DFT results

compound, space group, system, experimental value, theory, remark, highest Γ-point phonon frequency [cm-1]
orthorhombic InSb, Cmcm, +1.2% biaxial strain in the (010) plane, "unstrained InSb (zincblende, F-43m): highest zone-centre phonon 179.6 cm⁻¹ (300 K, polarized micro-Raman)", DFT (PBEsol), doubtful: it relaxed to a cell whose proportions differ from the given one's by over 8%; without LO-TO splitting, 135
tetragonal Mo2IrSi3, P4/mmm, -, -, PET-OMat-S (machine-learned potential), without LO-TO splitting, 334
rhombohedral ordered SrS0.25Se0.75, R-3m, -, -, r2SCAN meta-GGA, without LO-TO splitting, 241
tetragonal TiNbO4, I-4m2, +2% uniaxial strain along [001], -, DFT (PBEsol), without LO-TO splitting, 613
orthorhombic GeS, Cmcm, -, -, r2SCAN+rVV10, without LO-TO splitting, 426
epsilon-Ag3Sn, -, +2% biaxial strain in the (001) plane, -, r2SCAN meta-GGA, without LO-TO splitting, 140
hexagonal NbAu2, P6/mmm, at 12 GPa, -, DFT (PBEsol), without LO-TO splitting, 198
orthorhombic SnH3Cl, Cmc21, at 4 GPa, -, r2SCAN+D3(BJ), without LO-TO splitting, 2081
phi-AgIn2, I4/mcm, -, -, HSE06 hybrid DFT, without LO-TO splitting, 175
monoclinic CsRb2InBr4, P2/m, +1.2% uniaxial strain along [010], -, DFT (PBEsol), without LO-TO splitting, 101
tetragonal BePbSb2, I-42d, -, -, DFT (PBEsol), without LO-TO splitting, 487
trigonal LaTiBiO6, P312, -, -, r2SCAN meta-GGA, without LO-TO splitting, 643
rhombohedral ZrTeH2, R3m, -, -, DFT (PBEsol), without LO-TO splitting, 1255
orthorhombic Na2AgCl3, Immm, +1% biaxial strain in the (001) plane, -, PBE0, without LO-TO splitting, 169
rhombohedral KLu2FeO6, R-3, -, -, DFT (PBEsol), without LO-TO splitting, 697
Hg6S3SeTe2, P3m1, -, -, PET-OMAD-S (machine-learned potential), without LO-TO splitting, 274
tetragonal CdCuOS, P4/nmm, +0.75% biaxial strain in the (100) plane, -, DFT (PBEsol), without LO-TO splitting, 580
orthorhombic ordered AlAs0.4Sb0.6, Imm2, -, -, r2SCAN meta-GGA, without LO-TO splitting, 352
trigonal Hf2SnS6, P-3m1, -, -, HSE06+D3, without LO-TO splitting, 372
LaYMo2N6, Pm, -, -, DFT (PBEsol), without LO-TO splitting, 930
CrAg8, I4/mmm, -, -, r2SCAN meta-GGA, without LO-TO splitting, 176
α-SrSiO3, -, -1.6% biaxial strain in the (100) plane, -, HSE06 hybrid DFT, without LO-TO splitting, 1170
tetragonal InAl2N3, I-4m2, at 10 GPa, -, DFT (PBEsol), without LO-TO splitting, 756
tetragonal Fr5CuO2Po, P4/mmm, -, -, r2SCAN meta-GGA, without LO-TO splitting, 601